Simulation summary

GGA-PBEsol gives NbAlO4 (P2/c) a formation energy of -2.94 eV per atom.
r²SCAN gives UNa4O5 (I4/m) a formation energy of -2.53 eV per atom. Experimentally, it has a formation enthalpy of -2457 kJ/mol (298.15 K, solution calorimetry).
MACE-MPA-0 (machine-learned potential) predicts that TiTe3 (P4/mmm) has a formation energy of -0.08 eV per atom.
r²SCAN gives InTi3 (I4/mmm) a formation energy of -0.19 eV per atom.
PET-OMAD-S (machine-learned potential) gives HgKRbSb (P-3m1) a formation energy of -0.32 eV per atom.
SevenNet-0 (machine-learned potential) predicts that Bi2Cu2O7 (C2/m) (remark: doubtful: it relaxed to a cell whose proportions differ from the given one's by over 8%) has a formation energy of -0.55 eV per atom.
GGA-PBEsol gives Al3Fe5 (Cmmm) a formation energy of -0.28 eV per atom.
HSE06 predicts that WLi4O5 (I4) has a formation energy of -2.21 eV per atom.
PET-OMAD-S (machine-learned potential) predicts that Cu6Ba3SiGe2 (C2/m) (C2/m ordering, 56% unlike pairs) has a formation energy of -0.26 eV per atom.
vdW-DF3-opt1 gives ScAuTe2 (I-42d) a formation energy of -0.52 eV per atom.
SCAN gives PtFe (Pm-3m) (remark: not the ground state; doubtful: it includes the strain energy of another functional's geometry) a formation energy of -0.29 eV per atom. In the lab, PtFe (P4/mmm) shows a formation enthalpy of -46 kJ/mol (high-temperature direct synthesis calorimetry).
LDA predicts that Pt7Ta6 (R-3m) (remark: doubtful: it includes the strain energy of another functional's geometry) has a formation energy of -0.44 eV per atom.
GGA-PBEsol gives Y4Sb3Te (Pmm2) a formation energy of -1.21 eV per atom.
GGA-PBEsol gives AlSb (P6_3/mmc) a formation energy of 0.01 eV per atom. In the lab, AlSb (F-43m) shows a formation enthalpy of -50.4 kJ/mol (298 K).
GGA-PBEsol predicts that PbHgSTe (I-4m2) has a formation energy of -0.18 eV per atom.
vdW-DF3-opt1 predicts that ZnCaSeTe (R3m) has a formation energy of -0.87 eV per atom.